PrMo₆Se₈ Chevrel phase was studied in r2SCAN, where its volume equals 21.1 Å³ per atom.
Within r2SCAN, HfNi₂Al₅ intermetallic [No. 139] is found to have a volume of 14.3 Å³ per atom.
Within r2SCAN, Ca2Ir2InAl3 [Cm] is found to have a volume of 20.6 Å³ per atom.
CoPd₂ intermetallic [No. 139] was studied in r2SCAN, where its volume equals 13.8 Å³ per atom.
the cesium ytterbium sulfide CsYbS₂ [No. 194] was studied in r²SCAN+rVV10, where its volume equals 27.9 Å³ per atom.
Within r2SCAN, the strontium ruthenium iridium arsenide SrRuIrAs₂ [No. 119] is found to have a volume of 20.2 Å³ per atom.
Within r2SCAN, MgNi₄In intermetallic [No. 216] is found to have a volume of 13.1 Å³ per atom.
MgCuAl intermetallic [No. 63] was studied in r2SCAN, where its volume equals 16.2 Å³ per atom.
Within r²SCAN+U, Mn1 O8 P2 Ti1 [No. 146] is found to have a volume of 12.5 Å³ per atom.
Within r²SCAN+U, the lithium manganese rhodium oxide Li₂MnRh₃O₈ [No. 166] is found to have a volume of 10.6 Å³ per atom.
Within r²SCAN+rVV10, RbTlSr2I6 [R3] is found to have a volume of 47.7 Å³ per atom.
Within r2SCAN, As1 C2 Mn4 Zn1 [No. 187] is found to have a volume of 11.3 Å³ per atom.
Au₉InBi₂ intermetallic [No. 2] was studied in r2SCAN, where its volume equals 20.7 Å³ per atom.
Within r²SCAN+rVV10, H5 N1 O7 S2 [No. 14] is found to have a volume of 10.3 Å³ per atom.
Within r2SCAN, F1 Se2 Tl2 V1 [No. 11] is found to have a volume of 23.0 Å³ per atom.
TaMoIr6 [P-6m2] was studied in r2SCAN, where its volume equals 14.6 Å³ per atom.
Within r²SCAN+rVV10, Tl₃CmS₃ [No. 11] is found to have a volume of 29.2 Å³ per atom.
Within r2SCAN, Nb₅Rh intermetallic [No. 65] is found to have a volume of 17.2 Å³ per atom.
LaZrNi₄Ga₂ intermetallic [No. 187] was studied in r2SCAN, where its volume equals 16.1 Å³ per atom.
the potassium samarium terbium oxide K₂SmTbO₄ [No. 10] was studied in r2SCAN, where its volume equals 16.6 Å³ per atom.
Within r2SCAN, Sc6InAl [P4/mmm] is found to have a volume of 22.5 Å³ per atom.
Within r2SCAN, Ca₃La₂Rh₂ intermetallic [No. 12] is found to have a volume of 30.4 Å³ per atom.
Within r2SCAN, RuGa₆ intermetallic [No. 63] is found to have a volume of 16.1 Å³ per atom.
Ti₅Ta₅Mo₂ intermetallic [No. 12] was studied in r2SCAN, where its volume equals 17.1 Å³ per atom.
Within r2SCAN, Y₃TaPd₁₂ intermetallic [No. 123] is found to have a volume of 16.6 Å³ per atom.
Within r2SCAN, MgPd₆Ga intermetallic [No. 65] is found to have a volume of 15.0 Å³ per atom.
the cesium chromium chloride Cs₂CrCl₆ [No. 186] was studied in r²SCAN+U+rVV10, where its volume equals 28.1 Å³ per atom.
Within r²SCAN+rVV10, the zirconium telluride Zr₂Te [No. 12] is found to have a volume of 24.8 Å³ per atom.
TiMnIrAl intermetallic [No. 119] was studied in r2SCAN, where its volume equals 14.4 Å³ per atom.
the lithium strontium titanium oxide Li₂SrTiO₄ [No. 152] was studied in r2SCAN, where its volume equals 12.3 Å³ per atom.
LaSCl (lanthanum sulfide chloride) [No. 129] was studied in r²SCAN+rVV10, where its volume equals 27.0 Å³ per atom. In the lab, LaSCl (Pbcm) shows a volume of 28.01 Å³/atom (diffraction).
ScNbRu₂ intermetallic [No. 225] was studied in r2SCAN, where its volume equals 15.9 Å³ per atom.